Benchmark for Cs2PdCl4 (P4/mmm)

Density: calculated: HSE06 3.15 g/cm³; HSEsol 3.36 g/cm³; r2SCAN+rVV10 3.39 g/cm³; PBE 3.108 g/cm³; r2SCAN 3.24 g/cm³; PBEsol 3.393 g/cm³ | experiment: 3.39 g/cm³ (tetragonal)
Lattice constant c: calculated: PBEsol 4.619 Å; HSE06 4.694 Å; PBE 4.746 Å | experiment: 4.65 Å (tetragonal, X-ray diffraction); 4.679 Å (diffraction); 4.656 Å (tetragonal)
Lattice constant a: calculated: PBE 7.599 Å; PBEsol 7.38 Å; HSE06 7.605 Å | experiment: 7.438 Å (quoted from Marchée and van Rosmalen); 7.53 Å (tetragonal, X-ray diffraction); 7.416 Å (diffraction)
Volume: calculated: MACE-MPA-0 (machine-learned potential) 39.79 Å³/atom; PET-MAD-S 1.6 (machine-learned potential) 37.24 Å³/atom; AM05 35.71 Å³/atom; r2SCAN 37.49 Å³/atom; PET-MAD-S 1.6+D3(BJ) (machine-learned potential) 36.1 Å³/atom; PET-OMAD-S (machine-learned potential) 35.94 Å³/atom; r2SCAN+rVV10 35.97 Å³/atom; PBEsol 35.94 Å³/atom; LAK 37.38 Å³/atom; the RPA on the volume (on PBEsol's orbitals) 36.17 Å³/atom; HSEsol 36.32 Å³/atom; PBE 39.23 Å³/atom; HSE06 38.77 Å³/atom | experiment: 36.76 Å³/atom (diffraction)